Computed values

With HSE, we obtain for AlLi<sub>2</sub>H<sub>5</sub> [P4/mmm, #123] a computed smallest direct gap of 3.079 eV. With HSE, we obtain for ScAsS<sub>3</sub>Se [P1, #1] (on the lattice of GaAsS3Se) a computed smallest direct gap of 2.326 eV. Calculations on ordered In<sub>0.25</sub>Ga<sub>0.75</sub>As<sub>0.5</sub>Sb<sub>0.5</sub> [Amm2, #38] (at 6 GPa) with B3LYP+SOC (remark: doubtful: the k-mesh, or the interpolation on it, may be too coarse) yield a computed smallest direct gap of 0.466 eV. Calculations on InSiS<sub>3</sub> [P-31m, #162] (+1% biaxial strain in the (0001) plane, other dimensions held) with vdW-DF3-opt2 yield a computed smallest direct gap of 1.754 eV. Calculations on K2NaInI4 [P2/m] (+1.5% uniaxial strain along [010]) with GGA-PBEsol yield a computed smallest direct gap of 2.676 eV. With DFT-LDA, we obtain for AgCs<sub>2</sub>Cl<sub>7</sub> [I4/mmm, #139] (+1.6% uniaxial strain along [001]) a computed smallest direct gap of 0.641 eV. With optB88-vdW, we obtain for InBiS<sub>3</sub> [P2<sub>1</sub>/m, #11] a computed smallest direct gap of 1.578 eV. Experiment gives InBiS3 (Pnma) a band gap of 1.3 eV (film, 500 nm, optical absorption). With DFT-LDA, we obtain for MgGeP<sub>2</sub> [I-42d, #122] (-1% biaxial strain in the (100) plane) a computed smallest direct gap of 1.187 eV. As measured, unstrained MgGeP2 (sphalerite, F-43m) has a band gap of 2.0 eV. Calculations on cinnabar-type CdTe [P3121] with HSE yield a computed smallest direct gap of 0.949 eV. In experiments on CdTe (zinc blende, F-43m), the band gap is 1.5 eV. With HSE, we obtain for GaAl<sub>2</sub>In<sub>3</sub>Sb<sub>6</sub> [P31m, #157] (-0.75% biaxial strain in the (0001) plane) a computed smallest direct gap of 0.814 eV, an energy relative to the unstrained cell of 1.261 meV/atom and a mean in-plane stress, positive in tension of -0.850 GPa. With r2SCAN+D3(BJ)-ATM, we obtain for zinc-blende ZnSe [F-43m] (+3% uniaxial strain along [001], other dimensions held) a computed smallest direct gap of 1.751 eV. In the lab, unstrained ZnSe (cubic, F-43m) shows a band gap of 2.8 eV. With HSE, we obtain for NaCl-type SrSe (-3.6% biaxial strain in the (001) plane, other dimensions held) a computed smallest direct gap of 3.541 eV. Experiment gives unstrained SrSe (NaCl structure, Fm-3m) a smallest direct gap of 4.47 eV (2 K, at X). Calculations on SnNiLuLi [F-43m, #216] (-1% biaxial strain in the (001) plane) with HSE yield a computed smallest direct gap of 1.087 eV, an energy relative to the unstrained cell of 1.901 meV/atom and a mean in-plane stress, positive in tension of -1.858 GPa. Calculations on delafossite YCuO2 [R-3m] with HISS yield a computed smallest direct gap of 4.613 eV. Calculations on AuCs<sub>2</sub>H [R-3m, #166] with HSE yield a computed smallest direct gap of 2.708 eV. Calculations on ZrBaS<sub>3</sub> [R-3c, #167] with r²SCAN yield a computed smallest direct gap of 1.288 eV. In experiments on ZrBaS3 (distorted perovskite, Pnma), the band gap is 1.83 eV (powder, diffuse reflectance and transmittance). With GGA-PBEsol, we obtain for CaMgBa<sub>2</sub>Se<sub>4</sub> [P2/m, #10] a computed smallest direct gap of 1.674 eV. Calculations on LiCuGa2Se4 [I-42m] with sX-LDA yield a computed smallest direct gap of 1.694 eV and a hole mass (harmonic mean over directions) of 0.424 m_e. With TPSS, we obtain for CuAu-ordered Al<sub>0.5</sub>Ga<sub>0.5</sub>N [P-4m2, #115] a computed smallest direct gap of 2.814 eV. Calculations on Hg<sub>2</sub>ZnTeSSe [P2<sub>1</sub>, #4] with r²SCAN yield a computed smallest direct gap of 0.264 eV. With r²SCAN, we obtain for MoO3 [P63] (+2.4% biaxial strain in the (10-10) plane, other dimensions held) a computed smallest direct gap of 2.904 eV. As measured, MoO3 (orthorhombic alpha-MoO3, Pnma) has a smallest direct gap of 3.2 eV (nanostructure, diffuse reflectance spectroscopy). With DSH+SOC, we obtain for LuY<sub>3</sub>Ba<sub>4</sub>O<sub>10</sub> [Cm, #8] a computed smallest direct gap of 5.569 eV. With HSE, we obtain for 2H-WSe<sub>2</sub> a computed smallest direct gap of 1.929 eV. Experimentally, WSe2 (P63/mmc) has a smallest direct gap of 1.62 eV (spectroscopic ellipsometry). Calculations on ZnCdMgO<sub>3</sub> [Imm2, #44] with HSE yield a computed smallest direct gap of 2.284 eV. With HSEsol+SOC, we obtain for ordered In<sub>0.625</sub>Al<sub>0.375</sub>P [R3m, #160] a computed smallest direct gap of 1.952 eV. With TM, we obtain for O1-NiO<sub>2</sub> [P-3m1, #164] (+2.4% shear strain between [1-100] and [0001]) a computed smallest direct gap of 1.429 eV. Calculations on LiAlI4 [I-4] with r²SCAN yield a computed smallest direct gap of 4.301 eV. Calculations on ordered Cd<sub>0.5</sub>Hg<sub>0.25</sub>Zn<sub>0.25</sub>Se [P3m1, #156] with HSE yield a computed smallest direct gap of 1.040 eV. With AM05, we obtain for InScS<sub>2</sub> [R-3m, #166] (-1.5% biaxial strain in the (0001) plane) a computed smallest direct gap of 1.398 eV. With r2SCAN+rVV10, we obtain for Rb<sub>3</sub>HCl<sub>2</sub> [P-3m1, #164] a computed smallest direct gap of 4.217 eV. Calculations on BaSrCa2P2O [No. 107] (+0.5% axial strain in the [001] direction) with HSE yield a computed smallest direct gap of 1.495 eV, an energy relative to the unstrained cell of 0.157 meV/atom and a uniaxial stress, positive in tension of 0.405 GPa. With HSEsol, we obtain for KNaLiP [R3m] a computed smallest direct gap of 0.706 eV.